Computed values

Crystal, Symmetry, Case, Theory, Result, experimental value
FeB-type TiSi, -, under uniaxial strain of -1.5% in the [010] direction, DFT-PBE, lattice constant a 6.580 Å; lattice constant b 3.594 Å; lattice constant c 5.019 Å; density 4.251 g/cm³; mean distance to the nearest neighbour 2.479 Å; shortest distance from Ti to its first shell of neighbours 2.566 Å, "TiSi (Pnma): a = 6.55, b = 3.64, c = 4.99 Å (published cell of synthetic TiSi, on the paper's own axes); unstrained TiSi (orthorhombic, Pnma): density 4.34 g/cm³ (printed as specific gravity)"
YRh₃C, Pm3̄m, -, DFT-PBE, lowest optical phonon at the zone centre (negative if imaginary) 113.2 cm⁻¹, -